Computed values

Formula & Symmetry & Case & Method & Remark & Result & measured \\
\hline
TiCoCuAl & P4mm & +1.6% biaxial strain parallel to (001) & DFT-PBEsol & - & mean atomic volume 13 Å^3/atom & - \\
CaCd2P2 & P-3m1 & uniaxial [11-20] strain of +1.6%, laterally clamped & rSCAN & - & computed band gap 1.2 eV & unstrained CaCd2P2 (P-3m1): band gap = 1.58 eV (powder, photoluminescence) \\
ScBAs2 & Amm2 & - & DFT-PBEsol & - & lattice parameter a 17.75 Å; b lattice parameter 5.595 Å; c-axis lattice parameter 5.591 Å; ρ 4.919 g/cm3; nearest-neighbor distance averaged over all atoms 2.147 Å & - \\
Ge5Si & Imm2 & -0.75% biaxial strain in the (001) plane & PET-OMAD-S (machine-learned potential) & without LO-TO splitting & top zone-centre optical mode 384 cm^-1 & - \\
Sn2GeSi & R3m & -1.2% uniaxial strain along [11-20] & PET-MAD-S 1.6 (machine-learned potential) & - & energy relative to the unstrained structure 0.806 meV/atom; uniaxial stress (tension positive) -0.719 GPa & - \\
Mg4ZrN4 & P-43m & +1.5% biaxial strain parallel to (001) & rVV10 & - & mh* (harmonic average over directions) 1.247 m_e & - \\
HgS & P3221 & - & DFT-PBEsol & - & computed band gap 1.8 eV & band gap = 2.0 eV \\
4H-SiC & P63mc & +1.5% biaxial strain parallel to (0001) & PBE+D3 & - & computed lowest direct band-gap energy E_dir 3.386 eV & unstrained SiC (cubic, F-43m): smallest direct gap = 6.0 eV (300 K) \\
Si2CO6 & C222 & - & AM05 & doubtful: it includes the strain energy of another functional's geometry & formation energy -2.0 eV atom⁻¹ & - \\
rock-salt CsBr & Fm-3m & -4.5% biaxial strain in the (001) plane & DFT-HSE06 & - & computed band gap 5.5 eV & unstrained CsBr (CsCl type, Pm-3m): band gap = 7.3 eV (mostly low-temperature values) \\
cassiterite (SnO2) & - & - & PW91 & - & min. optical phonon freq. at Γ (imag. as negative) 44.86 cm^-1 & - \\
CrZrCN & R3m & -1.5% biaxial strain parallel to (0001) & r2SCAN+rVV10 & not the ground state; doubtful & energy relative to the unstrained structure 8.850 meV/atom; mean in-plane normal stress in the tension-positive convention -8.508 GPa & - \\
BeHg2Zn & P21 & -0.5% uniaxial strain along [001] & PBE+D3 & - & electronic density of states near the Fermi level (within about 0.2 eV) 0.274 states/eV per atom & - \\
Co3Au3Sn2 & Amm2 & - & WC & - & electronic density of states near the Fermi level (within about 0.2 eV) 1.168 states/eV per atom; spin polarization around the Fermi energy -62.56 %; largest atomic spin magnetic moment 1.539 μ_B & - \\
Sr2HfPbO6 & P4/mmm & - & DFT-PBE & - & average electron effective mass 0.21 m_e & - \\
willemite-II Si3N4 & I-43d & uniaxial [111] strain of +2.4%, laterally clamped & MACE-MPA-0 (machine-learned potential) & - & energy relative to the unstrained structure 9.114 meV/atom; uniaxial stress (tension positive) 12.19 GPa & - \\
MoSSe & - & two-dimensional crystal & r2SCAN+rVV10 & doubtful & ionization potential (IP) 6.2 eV & - \\
Ba3Sn2O7 & I4/mmm & - & PET-OMat-S (machine-learned potential) & without LO-TO splitting & top zone-centre optical mode 606 cm^-1 & - \\
Fe3Co2Ni3 & P-4m2 & - & DFT-PBEsol & - & mean atomic volume 11 Å^3/atom & - \\
Hf5Si4N & R-3m & - & MACE-MPA-0 (machine-learned potential) & - & modulus of rigidity (Hill average) 48.05 GPa; Hill Young's modulus EH 129.5 GPa; elastic stiffness coefficient c11 180.9 GPa; elastic stiffness coefficient c12 106.6 GPa; elastic stiffness coefficient c13 126.9 GPa; elastic stiffness coefficient c33 202.6 GPa & - \\
TaMoCuAl5 & P4/mmm & -1% biaxial strain parallel to (001) & DFT-PBEsol & - & electronic density of states near the Fermi level (within about 0.2 eV) 0.376 states/eV per atom; energy relative to the unstrained structure 3.224 meV/atom; mean in-plane normal stress in the tension-positive convention -3.593 GPa & - \\
HfZrTi2O8 & Pmm2 & - & DFT (LDA) & doubtful: it includes the strain energy of another functional's geometry & formation energy -3.5 eV atom⁻¹ & - \\
cubic CsPbBr3 & - & - & DFT-PBE & - & lattice parameter a 6.006 Å; ρ 4.445 g/cm3; nearest-neighbor distance averaged over all atoms 3.252 Å; minimum first-shell distance around Pb 3.003 Å; longest Pb bond length in the first coordination shell 3.003 Å & a = 5.874 Å (cubic perovskite); CsPbBr3 (orthorhombic, Pnma): density = 4.87 g/cm³ (300 K) \\
InB7P8 & Pmm2 & - & rev-vdW-DF2 & - & electronic density of states near the Fermi level (within about 0.4 eV) 0.090 states/eV per atom & - \\